Calculated properties

crystal  symmetry  case  method  remark  result  experiment
Th2Co3Au  P-6m2  -  r²SCAN  doubtful: the cell and its end members may not have kept one structure  enthalpy of mixing ΔH_mix from the P6/mmm end members ThAu2 and ThCo2 69.69 meV atom⁻¹  -
In2Ga3AlSbAs5  Cm  substitutional Cd on the In site (next to 2 As and 2 Sb), 1 in 6  GGA-PBEsol  -  unit cell dimension a 15.55 Å; b-axis length 4.056 Å; lattice parameter c 9.988 Å; ⟨d_NN⟩ (dopant site, 4-fold coordination) 2.656 Å; per-atom volume change ΔV/V_0 -0.887 %  -
Na3BN2  P2_1/c  neutral B self-interstitial, 24-atom cell  HSE06@PBE  -  calculated width of the largest electronic gap close to E_F 1.415 eV; calculated E_gap (HOMO-LUMO) 1.390 eV; M_tot per cell 1 Bohr magnetons; highest spin moment of any atom 0.078 Bohr magnetons  -
Mn  Fm-3m  (111) surface, 14.0 Å film  LDA  doubtful: it includes the strain energy of another functional's geometry  γ_surf 3.0 J m⁻²  -
SnGeO4  Pmn2_1  -  GGA-PBE  -  volume per atom 11 Å³ per atom  -
LaBiScAlO6  R3  -  GGA-PBEsol  -  formation enthalpy -2.9 eV/atom  -
RuCo  P3m1  -  GGA-PBE  -  density of states within about 0.4 eV of the Fermi energy 1.194 states/eV per atom; spin polarisation of the electronic states near the Fermi level -6.60 %; highest spin moment of any atom 1.492 Bohr magnetons  -
InGa2Se3  Cm  free-standing 2D crystal, 1 layer  PET-OMat-S+D3(BJ) (machine-learned potential)  -  energy of cleavage 0.3 J m⁻²  -
Al2TeSe  R3m  free-standing 2D crystal, 1 layer  PBE+D3(BJ)  -  energy of cleavage 0.3 J m⁻²  -
Ru3IrO8  P2/m  substitutional N on the O site (site 4 of 4), 6.25% N  r²SCAN  -  density of states within about 0.4 eV of the Fermi energy 0.504 states/eV per atom  -
NbWSe3Te  P3m1  -  r²SCAN+D3(BJ)  -  density of states within about 0.4 eV of the Fermi energy 0.459 states/eV per atom  -
rock-salt RbCl  Fm-3m  (001) surface plane, 9.8 Å film  PBE0@PBE  -  EA 0.7 eV  RbCl (Fm-3m): electron affinity 0.5 eV (film, photoelectric yield with synchrotron radiation)
HfZr2CN2  Imm2  -  PET-OMAD-S (machine-learned potential)  -  formation enthalpy -1.7 eV/atom  -
MgZnO2  Pmn2_1  -  GGA-PBE  -  unit cell dimension a 3.299 Å; b-axis length 5.669 Å; lattice parameter c 5.238 Å; density ρ 4.124 g/cm3; mean NN distance 1.989 Å; closest atom–atom distance 1.985 Å  -
TaV  P2_1/m  (100) surface plane, 8.3 Å film  GGA-PBE  -  calculated E_gap 0.0 eV  -
wurtzite AlP  P63mc  (10-10) surface, 16.7 Å film  GGA-PBE  -  calculated minimum direct band gap 1.938 eV  bulk AlP (F-43m): smallest direct gap 3.6 eV (298 K)
Mg2TiSnO6  R3  -  LDA  -  hole effective mass (harmonic mean over directions) 1.567 m0; largest normal-mode wavenumber at the simulation cell's Brillouin-zone center 693.2 cm^-1; enthalpy of mixing ΔH_mix from the R-3 end members MgSnO3 and MgTiO3 29.19 meV atom⁻¹  -
Mg5ZnO6  Cm  neutral Li interstitial, 36-atom cell, from the pure elements  revPBE  doubtful: it includes the strain energy of another functional's geometry  E_form 2.3 eV  -
Al4AsSb3  Cm  (010) surface plane, 6.4 Å film  GGA-PBEsol  doubtful  E_vac − E_F 5.0 eV  -
GaSb  -  (110) film, about 9 Å thick  GGA-PBEsol  -  calculated E_gap 0.5 eV  -
In2AlGaN4  Pm  -  HSE06@PBE  -  calculated E_gap 2.0 eV  -
MnFePt6  Fm-3m  -  PET-OMat-S (machine-learned potential)  not the ground state  bulk modulus B_0 204 GPa  -
MgCd3Te4  R3m  (11-20) surface, 6.9 Å film  GGA-PBEsol  -  ionisation energy 5.4 eV  -
Al3PAsSb  P3m1  -  GGA-PBE  -  unit cell dimension a 4.112 Å; lattice parameter c 10.11 Å; density ρ 3.463 g/cm3; mean NN distance 2.474 Å; closest atom–atom distance 2.388 Å  -
naumannite (Ag2Se)  -  -  GGA-PBEsol  doubtful: it includes the strain energy of another functional's geometry  formation enthalpy 0.0 eV/atom  formation enthalpy -37.67 kJ/mol
3R-MoSe2  R3m  sheet, 2 layers  PBE+D3(BJ)  -  energy of cleavage 0.6 J m⁻²  -
CuO  P4_2/mmc  substitutional N on the O site, 6.25% N  LDA  -  unit cell dimension a 2.856 Å; lattice parameter c 5.050 Å; ⟨d_NN⟩ (dopant site, 4-fold coordination) 1.871 Å; per-atom volume change ΔV/V_0 -0.378 %  -
LuAuSn  -  (110)-cut slab, about 7 Å thick, with Hg for the outermost Au  r²SCAN  -  density of states within about 0.2 eV of the Fermi energy 0.503 states/eV per atom  -
InGaSb2  P1  substitutional As on the Sb site (next to 2 Ga and 2 In), 1 in 18  GGA-PBE  doubtful: it includes the strain energy of another functional's geometry  ΔE_sub -0.2 eV  -
SnF2  Fm-3m  -  HSE06@PBE  -  calculated E_gap 4.3 eV  -
Mg4CdCuO6  P2/m  substitutional N on the O site (site 1 of 4), 8.33% N  PW91  doubtful: the moment doesn't fit the electron count, so bands are partly filled on this k-mesh  calculated width of the largest electronic gap close to E_F 1.709 eV; calculated E_gap (HOMO-LUMO) 0.000 eV  -
FeSb2  -  (010) film, about 13 Å thick, with As for the outermost Sb  LDA  -  magnetization M 0.2 μB per atom  -